DFT results

Calculations on VWTiRu (F-43m) with PBEsol yield a mean density of states in a window of roughly ±0.2 eV centred on EF of 0.557 states/eV per atom, an average Fermi velocity of 4.695 10⁵ m/s, a polycrystalline shear modulus in the Voigt-Reuss-Hill approximation of 88.74 GPa, a Young's modulus (Voigt–Reuss–Hill average) of 237.6 GPa, an elastic stiffness c11 of 395.6 GPa and an elastic stiffness c12 of 170.1 GPa. Calculations on IrPd3In4 (P4/mmm) with PBEsol yield a frequency of the lowest Γ-point optical mode (negative values denote imaginary frequencies) of 47.90 cm⁻¹, a basal-plane resistivity due to electron-phonon scattering at 300 K of 13.74 uOhm cm, a ρph(300 K) along c of 12.28 uOhm cm, a total EPC strength λ of 0.381 and a mean free path le of conduction electrons at 300 K of 10.73 nm. Calculations on NbRh2Al (P4/mmm) with PET-OMAD-S (machine-learned potential) (remark: without LO-TO splitting) yield a top zone-centre optical mode of 330 cm⁻¹. Calculations on AlGaV2O8 (C2/m) with HSE12 yield a calculated band gap of 5.25 eV. With WC+SOC, we obtain for YZrAs (P4/nmm) a mean density of states in a window of roughly ±0.2 eV centred on EF of 0.910 states/eV per atom. Calculations on ZnSnSSe (Cm) with PBEsol yield a volume per atom of 26.0 Å^3/atom. With r²SCAN, we obtain for InAl3Sb2As2 (R3m) (remark: without LO-TO splitting) a top zone-centre optical mode of 368 cm⁻¹. With PET-MAD-S 1.6 (machine-learned potential), we obtain for Hf2GaSb3 (P-4m2) a volume per atom of 22.2 Å^3/atom. With PBEsol, we obtain for MgAg2SnS4 (P-42m) (remark: without LO-TO splitting) a top zone-centre optical mode of 339 cm⁻¹. Calculations on Ti3MoRu2 (P4/mmm) with LAK yield a calculated band gap of 0.00 eV. With optB88-vdW, we obtain for ZrPd6In (P4/mmm) (remark: doubtful: it includes the strain energy of another functional's geometry) an E_form of -0.67 eV atom⁻¹. With SG4, we obtain for GaAlN2 (P-4m2) (under 7.5 GPa pressure) a calculated minimum direct band gap of 2.919 eV. Calculations on Sc4TiO8 (C2/m) with MACE-MPA-0 (machine-learned potential) yield a volume per atom of 12.6 Å^3/atom. With r2SCAN+D3(BJ), we obtain for AuAlS2 (Pccm) a frequency of the lowest Γ-point optical mode (negative values denote imaginary frequencies) of 47.01 cm⁻¹, a directionally averaged lattice thermal conductivity κL at 300 K of 9.114 W m⁻¹ K⁻¹ and an isotopically pure lattice thermal conductivity κ_pure at 300 K, averaged over x, y and z of 9.172 W m⁻¹ K⁻¹. With r²SCAN, we obtain for Zn6TiO8 (Fm-3m) (+0.75% axial strain in the [111] direction) a frequency of the lowest Γ-point optical mode (negative values denote imaginary frequencies) of 60.09 cm⁻¹, an orientationally averaged electronic relative permittivity εr,∞ of 4.712, a directionally averaged long-wavelength refractive index of 2.171 and a double refraction (ne − no) of 0.008. With MACE-MPA-0+D3(BJ) (machine-learned potential), we obtain for Ca4Bi6O13 (Amm2) (at 15 GPa) (remark: without LO-TO splitting) a top zone-centre optical mode of 762 cm⁻¹. With optB88-vdW, we obtain for MgSc3O (Pm-3m) (under +3% shear between [110] and [001]) a calculated band gap of 0.00 eV. With MS2, we obtain for LaLu2F3At6 (Cm) a calculated minimum direct band gap of 2.264 eV. With r2SCAN+rVV10, we obtain for ScGaAl2N4 (Cmmm) a volume per atom of 9.4 Å^3/atom. With PBEsol, we obtain for Ba2ScTaO6 (P4/mmm) a conduction-band effective mass of 0.58 m_e. Experiment gives AgAlO2 (P63/mmc) at ambient pressure a volume of 11.09 Å³/atom (diffraction). Calculations on delafossite AgAlO2 (R-3m) (under 6 GPa pressure) with PET-OMat-S (machine-learned potential) yield a volume per atom of 10.9 Å^3/atom. Calculations on MgSiN2 (Cm) with RPA@r2SCAN yield an E_form of -1.17 eV atom⁻¹. Measurements on NbS2 (phase not stated) find a formation enthalpy of -356 kJ/mol (298.15 K). Calculations on NbS2 (P63/mmc) with r2SCAN+rVV10 (remark: doubtful: it includes the strain energy of another functional's geometry) yield an E_form of -1.27 eV atom⁻¹. With PET-OMAD-S+D3(BJ) (machine-learned potential), we obtain for ZnCN2 (I-42d) (-1.5% axial strain in the [110] direction) a strain energy of 0.443 meV/atom and an axial stress under uniaxial loading (tensile positive) of -0.733 GPa.